Simulation summary

AlB2P2As (I-4m2, tetragonal), +1% biaxial strain in the (001) plane by AM05 => cell volume per atom 15.2 Å³ per atom
A-type yttrium sesquioxide, +0.75% uniaxial strain along [1-100] by DFT (r2SCAN) => cell volume per atom 13.6 Å³ per atom; vs experiment: unstrained Y2O3 (Ia-3): volume 14.90 Å³/atom (295 K, diffraction)
zinc blende lithium chloride by SCAN+rVV10 => cell volume per atom 19.8 Å³ per atom; vs experiment: LiCl (Fm-3m): volume 17.00 Å³/atom (diffraction)
GeSbAs2 (Cm, monoclinic) by PET-OMAD-S (machine-learned potential) => cell volume per atom 22.4 Å³ per atom
LiNbIrIn (F-43m, cubic) by DFT (r2SCAN) => cell volume per atom 15.9 Å³ per atom
HfRuNiZn (Pmmm, orthorhombic) by DFT (LDA) => cell volume per atom 13.6 Å³ per atom
In2BiSb (P-4m2, tetragonal) by WC => cell volume per atom 36.8 Å³ per atom
alpha-krypton(II) fluoride (I4/mmm, tetragonal), at 2 GPa by r2SCAN+rVV10 => cell volume per atom 15.9 Å³ per atom
Ta2TiCo9 (P-3m1) by hybrid DFT (HSE06) => cell volume per atom 11.4 Å³ per atom
β-cristobalite silicon(IV) oxide (I-42d, tetragonal), +1.6% biaxial strain in the (001) plane by MS2 => cell volume per atom 15.7 Å³ per atom; vs experiment: unstrained SiO2 (P3221): volume 12.57 Å³/atom (diffraction)
InYO2 (R-3m, rhombohedral) by DFT (LDA) => cell volume per atom 16.2 Å³ per atom
Ir4Cu3 (R3, rhombohedral), at 20 GPa by CHGNet 0.3.0 (machine-learned potential) => cell volume per atom 12.8 Å³ per atom